compound, symmetry, case, functional, remark, result, experiment
B2Cr, "P6_3/mmc, hexagonal", -, rSCAN, -, density of states within about 0.4 eV of the Fermi level 0.360 states/eV per atom, -
Pt3SSe2Te3, "P3m1, trigonal", -, rVV10, -, elastic constant C33 44.21 GPa; elastic constant C44 23.82 GPa; Poisson's ratio (Hill average) 0.280, -
Cl2NbSe2, "C2/m, monoclinic", -, PET-OMAD-S+D3(BJ) (machine-learned potential), doubtful: it relaxed to a cell whose proportions differ from the given one's by over 8%; without LO-TO splitting, top optical phonon 335 cm-1, -
As2BaMgSr, "Cm, monoclinic", -, r²SCAN, -, hole mass (harmonic mean over directions) 0.466 m_e; highest zone-centre vibration of the computed cell 269.6 cm⁻¹; energy of mixing from Ba2MgAs2 and Sr2MgAs2 in the Cmc21 structure 8.808 meV/atom, -
Cs2KMoBrF5, I4mm, -, GGA-PBEsol, -, energy of formation -2.40 eV/atom, -
dhcp Pd, -, +1.6% uniaxial strain along [11-20], r²SCAN, -, volume 15.0 Å³/atom, unstrained Pd (Fm-3m): volume = 14.75 Å³/atom (diffraction)
GaInMg2, "P4/mmm, tetragonal", -, GGA-PBEsol, -, energy of formation -0.13 eV/atom, -
L12 Al3Zr, -, on the lattice of ZrPt3, EAM (force field), -, lowest optical phonon at the zone centre (negative if imaginary) 119.6 cm⁻¹, -
CMoN4Nb4, "P3m1, trigonal", -, MACE-MPA-0 (machine-learned potential), -, energy of formation -0.74 eV/atom, -
CdNi4Sc, "F-43m, cubic", +2% uniaxial strain along [001], MACE-MPA-0 (machine-learned potential), -, "energy relative to the unstrained cell 2.398 meV/atom; uniaxial stress, positive in tension 2.785 GPa", -
Au3Br6Cs2K, "C2/m, monoclinic", -, PET-OMat-S+D3(BJ) (machine-learned potential), -, energy of formation -1.05 eV/atom, -
CaCu2In, "P4/mmm, tetragonal", -, MS2, -, volume 18.8 Å³/atom, -
HgHf2Ti, P4/mmm, -, LDA, doubtful, density of states within about 0.2 eV of the Fermi level 0.882 states/eV per atom, -
InNaSeTe, "R3m, rhombohedral", -, GGA-PBEsol, -, lowest optical phonon at the zone centre (negative if imaginary) 30.65 cm⁻¹, -
GeSi4Sn3, "Amm2, orthorhombic", -, HSE, -, lowest optical phonon at the zone centre (negative if imaginary) 57.59 cm⁻¹, -
AlGaNi2, "P4/mmm, tetragonal", -, r²SCAN, -, density 7.521 g/cm³; mean distance to the nearest neighbour 2.486 Å; lattice constant a 4.020 Å; lattice constant c 2.925 Å; mean distance from the Ni site to its 8 nearest neighbours 2.486 Å, -
Mg4S5Sr, "C2/m, monoclinic", -, r²SCAN, -, mean electronic relative permittivity 4.885; long-wavelength refractive index (mean over directions) 2.210, -
HfInIr2, "I4/mmm, tetragonal", -, LDA, -, density of states within about 0.2 eV of the Fermi level 0.228 states/eV per atom; mean Fermi velocity 8.809 10⁵ m/s, -
CdS2Se2Zn3, "Cmm2, orthorhombic", -, GGA-PBEsol, without LO-TO splitting, top optical phonon 298 cm-1, -
Mo5Nb2Ta, "I4/mmm, tetragonal", -, HSE, without LO-TO splitting, top optical phonon 271 cm-1, -
BGa3NSb3, "Amm2, orthorhombic", -, GGA-PBEsol, -, elastic Debye temperature 298.7 K, -
LaTiAu2Ga, I-4m2, -, HSE, -, energy of formation -0.57 eV/atom, -
Cu3Ni2Pt2Ru, "Fmmm, orthorhombic", -, GGA-PBEsol, -, energy of formation 0.03 eV/atom, -
AlGaMgS2SeTe, "P1, triclinic", -1.6% biaxial strain in the (001) plane, GGA-PBEsol, -, calculated smallest direct gap 2.052 eV, -
N2OZr2, "I4/mmm, tetragonal", -, LAK, -, calculated band gap 2.21 eV, -
SrGa2O4, C2, -, GGA-PBEsol, -, static permittivity 14.0, "SrGa2O4 (phase not stated): static permittivity = 9.2 (ceramic, at microwave frequency, sintered at 1275 C)"
Ir3Ti, "Pm-3m, cubic", on the lattice of TiNi3, GGA-PBEsol, -, lowest optical phonon at the zone centre (negative if imaginary) 208.8 cm⁻¹; electron-phonon coupling constant λ 0.256; electrons' mean free path at 300 K 18.39 nm, -
CoMnNiZn, "F-43m, cubic", -, HISS, doubtful, volume 13.0 Å³/atom, -
LaLiSe4Sr2, "P2/m, monoclinic", -, PET-OMat-S (machine-learned potential), without LO-TO splitting, top optical phonon 196 cm-1, -
Ca3MgN, "Pm-3m, cubic", -, SOGGA, without LO-TO splitting, top optical phonon 261 cm-1, -
KNO2, "Amm2, orthorhombic", -, PBEsol+D3, -, calculated smallest direct gap 2.219 eV, -
Fe5Ga, "Cmmm, orthorhombic", +0.8% biaxial strain in the (001) plane, r2SCAN+rVV10, -, net moment 2.19 μB/atom, -